The (11-20) surface of FeCN2 [P63/mmc] (6.1 Å film) was studied in HISS (remark: not the ground state), where its largest spin moment on one atom equals 3.429 μB.

Ba2V3O9 [P21] was studied in DFT-PBEsol (remark: doubtful: differences from other cells or methods may come from unequal k-meshes, smearings or other settings), where its largest spin moment on one atom equals 0.713 μB.

The (11-20) surface of SrRhF6 [R-3m] (7.2 Å film) was studied in HISS, where its largest spin moment on one atom equals 0.703 μB.

Within DFT-r2SCAN, a Te_I center (site 1 of 3) in CsI5Rb4 [Immm, no. 71] (1/15 substitution) (remark: doubtful: two programs disagree under PBEsol) is found to have a largest spin moment on one atom of 0.797 μB.

Within DFT-PBEsol, a Ta_Ti center in calcium fluorotitanate [R-3, no. 148] (1/4 substitution) is found to have a largest spin moment on one atom of 0.308 μB.

a Cu3Au-type MnPd3(111) slab (slab thickness = 8.9 Å) was studied in DFT-HSE06, where its largest spin moment on one atom equals 4.517 μB.

Within DFT-r2SCAN, AuCrF6 [R-3, no. 148] is found to have a largest spin moment on one atom of 2.244 μB.

Within DFT (LDA), a neutral C vacancy in Y2CI2 [R-3m] (35-atom cell) is found to have a largest spin moment on one atom of 0.000 μB.

an O7PV3(11-20) slab [R3m, no. 160] (slab thickness = 8.0 Å) was studied in DFT-r2SCAN, where its largest spin moment on one atom equals 1.648 μB.

CuTi2O5 [C2/c] was studied in DFT-PBEsol, where its largest spin moment on one atom equals 0.512 μB.

Experiment gives Cr2O6Re (P42/mnm) an ordered moment of 1.63 μB (for Cr, 2 K, neutron powder diffraction). Cr2O6Re [P4_2/mnm, no. 136] was studied in TASK, where its largest spin moment on one atom equals 3.052 μB.

C4CoHgN4S4 [C2, no. 5] was studied in r²SCAN+rVV10 (remark: doubtful: it relaxed to a cell whose proportions differ from the given one's by over 8%), where its largest spin moment on one atom equals 2.487 μB.

BaMnP2Se8 [P-3, no. 147] was studied in PBEsol+SOC, where its largest spin moment on one atom equals 2.916 μB and its largest orbital moment on one atom, in size equals 0.002 μB.

Within PBEsol+SOC, a Cl6InNiRb(11-20) slab [P312, no. 149] (slab thickness = 6.3 Å) is found to have a largest spin moment on one atom of 1.449 μB and a largest orbital moment on one atom, in size of 0.181 μB.

Within DFT-HSE06, a Ni_V center in MgO3V [Cmcm, no. 63] (25% Ni doping) (remark: doubtful) is found to have a largest spin moment on one atom of 1.871 μB.

Within DFT-HSE06, F6ReSr [Fm-3m, no. 225] is found to have a largest spin moment on one atom of 1.811 μB.

F5Li3OV [P1, no. 1] was studied in MS-B86bl, where its largest spin moment on one atom equals 1.047 μB.

a F4KSm(001) slab [Pnma, no. 62] (slab thickness = 15.3 Å) was studied in DFT-HSE06, where its largest spin moment on one atom equals 4.881 μB.

Within HSE06+D3(BJ), a V_I (q = 0) center (site 1 of 2) in BrI2NbO [C2, no. 5] (calculated in a cell of 30 atoms) (remark: doubtful: differences from other cells or methods may come from unequal k-meshes, smearings or other settings) is found to have a largest spin moment on one atom of 0.241 μB.

A W_i (q = 0) center in Ba2La2O12W2Zn [R-3, no. 148] (calculated in a cell of 38 atoms) was studied in DFT-r2SCAN (remark: doubtful), where its largest spin moment on one atom equals 1.129 μB.

Substitutional vanadium on the Sn site in Ba2O6SnTi [Fm-3m, no. 225] (1/4 substitution) was studied in DFT-PBEsol (remark: doubtful), where its largest spin moment on one atom equals 0.614 μB.

Within DFT-HSE06, a Sr_K center in a sheet of Br4KOOs (1/4 substitution) is found to have a largest spin moment on one atom of 0.001 μB.

chromous bromide [P4_2/mnm, no. 136] was studied in vdW-DF2, where its largest spin moment on one atom equals 3.678 μB.

Within r²SCAN+rVV10, BiCrF6 [R-3] is found to have a largest spin moment on one atom of 2.543 μB.

Sb substituting for Pb in HPbOI [Pnma] (25% Sb) was studied in DFT-HSE06 (remark: doubtful), where its largest spin moment on one atom equals 0.186 μB.

Within DFT (LDA), cupric molybdate [Cmcm, no. 63] is found to have a largest spin moment on one atom of 0.612 μB.

Within DFT-HSE06, a (001) film of Ir2O2F3 (about 11 Å thick (on the ordered crystal's own axes), with Br for the outermost F) is found to have a largest spin moment on one atom of 0.906 μB.

A Se_I center (site 2 of 4) in molybdenum(III) iodide [Pmmn, no. 59] (1/24 substitution) was studied in rVV10 (remark: doubtful: this method may have relaxed the cell to another structure than the given one), where its largest spin moment on one atom equals 1.840 μB.

Within r²SCAN+rVV10, a S_F center (next to 1 V) in Cs2F4V [I4/mmm, no. 139] (1/20 substitution) (remark: not the ground state; doubtful: the run may have ended in a false, metastable or unconverged electronic or spin state) is found to have a largest spin moment on one atom of 2.311 μB.

Se8SnV3 [P-3m1, no. 164] was studied in HSE06+D3(BJ), where its largest spin moment on one atom equals 1.562 μB.

Within DFT-HSE06, AuCoF6 [P-1, no. 2] is found to have a largest spin moment on one atom of 3.245 μB.

Within LDA+U, a Mo_Sn center in strontium tin oxide [Imma, no. 74] (1/8 substitution) (remark: doubtful: differences from other cells or methods may come from unequal k-meshes, smearings or other settings) is found to have a largest spin moment on one atom of 1.333 μB.